r²SCAN gives manganese nitride (Mn4N3) [P4/nmm, tetragonal] a ΔEf of -0.58 eV per atom.

As measured, B2O3 (Cmc21) has a bulk modulus of 169 GPa (powder, synchrotron X-ray diffraction in a diamond anvil cell). r²SCAN predicts that α-boron trioxide has a bulk modulus B0 of 51 GPa.

r²SCAN predicts that vanadium chromium germanide (VCrGe2) [Fm-3m, cubic] has a net spin moment of 0.17 Bohr magnetons per atom.

GGA-PBEsol predicts that a (101) slab of vanadium chromium cobalt silicide (VCrCo2Si2) [P21/m, monoclinic] has a surface energy γ of 2.89 J/m^2.

r2SCAN+U predicts that vanadium dioxyfluoride (VO2F) [P21/m, monoclinic] (no spin) has a ΔEf of -2.46 eV per atom.

r²SCAN gives FeGe2As [R3m, rhombohedral] a ΔEf of 0.20 eV per atom.

r²SCAN gives chromium tin selenide (CrSnSe2) [I4/mmm, tetragonal] a net spin moment of 0.00 Bohr magnetons per atom.

r2SCAN+U predicts that MnHfB2O6 [R-3, rhombohedral] has a modulus of rigidity (G) of 70 GPa and an E-modulus of 182 GPa.

r²SCAN gives Tl4O(CO3) [P21/m] a cell volume per atom of 20.1 Å^3/atom.

r2SCAN+U predicts that Ta4Os4CuNa7O24 [R3, rhombohedral] has a maximum local moment m_max of 1.22 μB, a saturation magnetization of 0.00 T and an E(lowest non-FM order) − E(FM) of -135 meV per magnetic atom.

the learned potential PET-MAD, at its own relaxed structure and not DFT's gives MgAlNbO5 [Pbcn] a volume V after geometry optimisation with a machine-learned force field of 10.48 Å^3/atom, a formation energy ΔEf with structures relaxed and evaluated by a machine-learned interatomic potential of -3.078 eV per atom and a formation energy with respect to competing phases, with relaxations and energies from the same ML interatomic potential of 31 meV per atom.

r2SCAN, harmonic gives ScRb2SbSe4 [R-3m, rhombohedral] a lowest zone-center optical phonon frequency from r2SCAN (imaginary modes shown as negative) of 33 cm⁻¹, a highest q = 0 phonon frequency from the analytic part of the r2SCAN dynamical matrix of 267 cm⁻¹, a lowest r2SCAN phonon frequency at zone-boundary points q = G/2 (negative if imaginary) of 21 cm⁻¹, a wavenumber of the largest imaginary mode at the r²SCAN level (written as negative, 0 if absent) of 0 cm⁻¹, a highest frequency in the r²SCAN phonon dispersion of 275 cm⁻¹ and a first moment of the normalized r2SCAN phonon density of states of 113 cm⁻¹.

r2SCAN+U predicts that Li2NiMn2AlO8 [P21] has a ΔEf of -2.15 eV per atom.

r²SCAN gives terbium copper chromium telluride (Tb2Cu3Cr3Te6) [P-3m1, trigonal] a modulus of rigidity (G) of 20 GPa and an E-modulus of 53 GPa.

r2SCAN+rVV10 gives zirconium tungsten sulfide (ZrWS5) [Pmn21, orthorhombic] a density of 5.14 g/cm³, a signed distance to the hull of all other phases (positive above) of 58 meV per atom and an atomization energy per atom of 5.41 eV per atom.

r²SCAN predicts that zinc titanium tungsten nitride (Zn2TiWN4) [R3m, rhombohedral] has a net spin moment of 0.00 Bohr magnetons per atom.